Calculated properties

Task: estimate the PET-OMAD-S (machine-learned potential) result for TiS (P6̄m2) (remark: without LO-TO splitting).
Answer: highest zone-center phonon frequency 392 cm-1

Q: What does PBEsol give for Cd₂Zn₆S₅Se₃ (P3m1) ((112̄0)-plane biaxial strain: +1.5%)?
A: The mean electron effective mass is 0.12 m_e.

Task: estimate the PBE result for CdHgSTe (P2) ((100)-plane biaxial strain: -1.5%).
Answer: volume 28 Å³/atom

Task: estimate the PBEsol result for Pt₄Mn₃Al (Im3̄m) (using the Ni₄Mn₃Al cell parameters).
Answer: net magnetic moment 1.4 μB/atom

Task: estimate the PBEsol result for Fe₂Ni₅ (R3̄m) ((112̄0) in-plane biaxial strain of +1.5%, no out-of-plane cell relaxation).
Answer: net magnetic moment 1.2 μB/atom

Q: What does LDA give for CuMn₂AsSe₄ (Cm) (remark: doubtful: it includes the strain energy of another functional's geometry)?
A: The formation energy is 0.0 eV/atom.

Q: What does PBE give for Ga₃PAs₂ (P3m1)?
A: The lattice constant a is 4.005 Å, the lattice constant c is 9.810 Å, the density is 4.751 g/cm³, the mean distance to the nearest neighbour is 2.433 Å, the shortest distance from Ga to its first shell of neighbours is 2.388 Å and the longest distance from Ga to its first shell of neighbours is 2.486 Å.

Task: estimate the GW (G0W0 from PBE) result for cubic CsGeCl₃ (Pm3̄m).
Answer: theoretical smallest direct gap 1.534 eV

In experiments on BaSi2 (orthorhombic, Pnma), the highest zone-centre phonon is 486 cm⁻¹ (film, Raman microscopy).
Q: What does SevenNet-0 (machine-learned potential) give for BaSi₂ (P6/mmm) (under 0.5 GPa pressure) (remark: without LO-TO splitting)?
A: The highest zone-center phonon frequency is 254 cm-1.

Task: estimate the r2SCAN result for Hf2Ti2CN3 (Cm).
Answer: density of states within about 0.2 eV of the Fermi level 0.349 states/eV per atom

Experimentally, MnPt3 (Cu3Au type, Pm-3m) at ambient pressure has an ordered moment of 3.6 μB (for Mn, 77 K, atomically ordered).
Q: What does PBE give for Cu3Au-type MnPt₃ (under 1.5 GPa pressure)?
A: The density of states within about 0.2 eV of the Fermi level is 0.813 states/eV per atom, the mean Fermi velocity is 4.093 10⁵ m/s, the spin polarisation near the Fermi level is 23.91 % and the largest spin moment on one atom is 3.797 μB.

Task: estimate the PBE+D3(BJ) result for InAuSe (Cmme) (remark: doubtful: it relaxed to a cell whose proportions differ from the given one's by over 8%).
Answer: formation energy 0.1 eV/atom

In experiments on GaP0.5As0.5 (alloy, F-43m), the smallest direct gap is 2.04 eV (polycrystal, 1e+17 carriers per cm³, 300 K, electroreflectance).
Q: What does PBE0@PBE give for Ga₂PAs (P4̄m2)?
A: The theoretical smallest direct gap is 2.287 eV.

Q: What does PBE give for hexagonal La₂O₂S ((0001) in-plane biaxial strain of +1.5%, no out-of-plane cell relaxation) (remark: without LO-TO splitting)?
A: The highest zone-center phonon frequency is 394 cm-1.

Q: What does PET-OMAD-S (machine-learned potential) give for cristobalite-type BPO₄ (I4̄)?
A: The elastic constant C44 is 64.62 GPa, the Poisson's ratio (Hill average) is 0.103, the longitudinal speed of sound in a polycrystal is 7.030 km/s, the transverse speed of sound in a polycrystal is 4.676 km/s and the elastic Debye temperature is 690.6 K.

Experiment gives V3Sn (P63/mmc) a volume of 15.99 Å³/atom (diffraction).
Task: estimate the PBE result for D019 V₃Sn (P6₃/mmc).
Answer: volume 16 Å³/atom